Simulation summary

1. triuranium silicide in Pm-3m: PBEsol formation enthalpy -0.21 eV/atom; vs measured: U3Si (I4/mcm): formation enthalpy -22 kcal/mol, or -0.239 eV/atom (298 K)
2. Zn3Sn3Se5Te in P4mm: r2SCAN density 6.103 g/cc, average nearest-neighbour interatomic distance 2.676 Å, unit-cell parameter a 4.107 Å, cell parameter along the c axis 17.34 Å, average of the 6 shortest interatomic distances from the Zn site 2.849 Å
3. iron in Fm-3m, +3.6% shear strain between [001] and [110]: PBEsol+SOC magnetization M 0.41 μ_B/atom; vs measured: unstrained Fe (Im-3m): saturation moment per atom 2.216 μB (extrapolated to 0 K)
4. B2 CoFe in Pm-3m: LDA (remark: doubtful: it includes the strain energy of another functional's geometry) total energy with respect to the C2/m structure 87.44 meV/atom
5. In2Pt12ZrHf in I4/mmm: r2SCAN DOS near EF (about ±0.4 eV) 0.466 states/eV per atom, GH 85.43 GPa, polycrystalline Young's modulus (Hill) 228.0 GPa, C11 358.2 GPa, C12 141.7 GPa, C13 187.8 GPa
6. Ti3O in R32, at 6 GPa: GFN1-xTB (tight binding) DOS near EF (about ±0.4 eV) 2.951 states/eV per atom
7. iron disilicide in Cmce, -3% biaxial strain in the (010) plane, other dimensions held: GLLB-SC hole conductivity effective mass (directional harmonic mean) 0.275 m₀; vs measured: unstrained FeSi2 (Cmce): hole mass 0.9 m_e (multi-band fit to Udono's measured conductivity)
8. BiInCs2I6 in Fm-3m, +1.5% biaxial strain in the (111) plane: PET-OMAD-S (machine-learned potential) strain energy 0.672 meV/atom, mean biaxial stress (tension positive) 0.190 GPa